{"compound": "Ru3Al2Si", "space_group": "Cmmm", "method": "DFT (r2SCAN)", "G-modulus [GPa]": 132, "Young's modulus (Y) [GPa]": 335}
{"compound": "zirconium nitride (ZrN)", "space_group": "P63/mmc", "system": "spin-restricted", "method": "DFT (r2SCAN)", "mass density [g/cm^3]": 7.23, "cohesive energy (E_coh) [eV atom⁻¹]": 7.19, "total density of states (TDOS) at EF [per eV per atom]": 0.10, "experiment": "ZrN (cubic, Fm-3m): density = 7.3 g/cm³ (293 K), cohesive energy = 7.51 eV per atom (atomization energy from thermochemical data at 298 K)"}
{"compound": "ordered MgW0.5Mo0.5N2", "space_group": "Pbcm", "method": "DFT (r2SCAN)", "volume per atom [Å³ per atom]": 10}
{"compound": "AlN4PZn2", "space_group": "I-4", "method": "DFT (r2SCAN)", "G-modulus [GPa]": 116, "Young's modulus (Y) [GPa]": 293}
{"compound": "bismuth cadmium oxide (Bi2CdO4)", "space_group": "C2/m", "method": "hybrid DFT (HSE06)", "theoretical electronic band gap [eV]": 3.2}
{"compound": "nickel iridium nitride (Ni4IrN)", "space_group": "Cmmm", "method": "DFT (r2SCAN)", "mass density [g/cm^3]": 11.33, "energy relative to competing phases [meV/atom]": 132, "cohesive energy (E_coh) [eV atom⁻¹]": 4.97, "total density of states (TDOS) at EF [per eV per atom]": 0.74}
{"compound": "potassium niobium oxide (KNb2O5)", "space_group": "Pnma", "method": "DFT (r2SCAN)", "total magnetic moment per atom [μB per atom]": 0.0}
{"compound": "zirconium thallium carbide (Zr7Tl2C6)", "space_group": "R-3m", "method": "DFT (r2SCAN)", "formation energy [eV atom⁻¹]": -0.8}
{"compound": "scandium titanium arsenide (Sc7TiAs8)", "space_group": "Fm-3m", "system": "(100) surface", "method": "DFT (r2SCAN)", "remark": "on the ScAs side of (100), next to As and Sc", "activation barrier Ea for H2(ads) dissociation calculated with the r2SCAN functional [eV]": 1.93, "energy of the H2 dissociation transition state with the r2SCAN functional [eV]": 1.77, "DFT-r2SCAN energy of side-by-side H2 dissociation products [eV]": 1.75}
{"compound": "ordered Li4GeTe0.5Se3.5", "space_group": "Pm", "method": "r2SCAN+rVV10", "formation energy [eV atom⁻¹]": -1.0}
{"compound": "barium lanthanum germanide (BaLaGe2)", "space_group": "Pmmn", "system": "(001) surface", "method": "DFT (r2SCAN)", "surface formation energy [J/m²]": 0.2}
{"compound": "ordered Na0.5Li0.5AcOTe", "space_group": "Pccm", "method": "r2SCAN+rVV10", "volume per atom [Å³ per atom]": 24}
{"compound": "AlF3O3RbTa", "space_group": "I212121", "method": "DFT (r2SCAN)", "total magnetic moment per atom [μB per atom]": 0.0}
{"compound": "wulfenite (MoO4Pb)", "method": "hybrid DFT (HSE06)", "theoretical smallest direct band-gap energy Eg,dir [eV]": 4.12, "mass density [g/cm^3]": 6.70, "energy relative to competing phases [meV/atom]": -75, "experiment": "density = 6.95 g/cm³ (X-ray density)"}
{"compound": "Y4Ir3", "space_group": "I-43d", "system": "(310) surface", "method": "DFT (r2SCAN)", "surface formation energy [J/m²]": 1.3}
{"compound": "scandium hafnium nitride (Sc2Hf3N5)", "space_group": "I4/mmm", "method": "DFT (r2SCAN)", "formation energy [eV atom⁻¹]": -2.0}
{"compound": "NO3Sr2Ta", "space_group": "Imm2", "method": "DFT (r2SCAN)", "formation energy [eV atom⁻¹]": -2.8}
{"compound": "α-quartz-type BeF2", "method": "r2SCAN+rVV10", "formation energy [eV atom⁻¹]": -3.5, "experiment": "formation enthalpy = -1027 kJ/mol (298 K, Kubaschewski thermochemical tables)"}
{"compound": "(H3O)Hg(HF)F3", "space_group": "P-3m1", "method": "r2SCAN+rVV10", "volume per atom [Å³ per atom]": 12}
{"compound": "galena (PbS)", "space_group": "Fm-3m", "method": "r2SCAN+rVV10", "mass density [g/cm^3]": 7.58, "cohesive energy (E_coh) [eV atom⁻¹]": 3.76, "experiment": "density = 7.5 g/cm³ (cubic), cohesive energy = 574.2 kJ/mol, or 2.976 eV per atom (standard enthalpy of atomisation at 298 K)"}
{"compound": "mercury vanadium oxide (HgVO3)", "space_group": "P-1", "system": "(001) surface", "method": "r2SCAN+rVV10", "surface formation energy [J/m²]": 0.9}
{"compound": "ordered Hg0.5Zn0.5SnP2", "space_group": "I-4", "method": "r2SCAN+rVV10", "G-modulus [GPa]": 37, "Young's modulus (Y) [GPa]": 96}
{"compound": "As2BaNiO7(100) surface", "space_group": "P21/c", "system": "on: cation", "method": "r2SCAN+U", "adsorption energy E_ads of CO on a surface metal or metalloid cation [eV]": -0.51, "adsorption energy E_ads of H2O on a surface metal or metalloid cation [eV]": -0.97, "cation-site adsorption energy of CO relative to that of H2O [eV]": 0.47}
{"compound": "rubidium bismuth oxide (Rb3BiO3)", "space_group": "P213", "method": "hybrid DFT (HSE06)", "theoretical smallest direct band-gap energy Eg,dir [eV]": 4.25, "bandgap calculated with spin–orbit coupling (SOC) [eV]": 4.17, "mass density [g/cm^3]": 4.87, "energy relative to competing phases [meV/atom]": -101}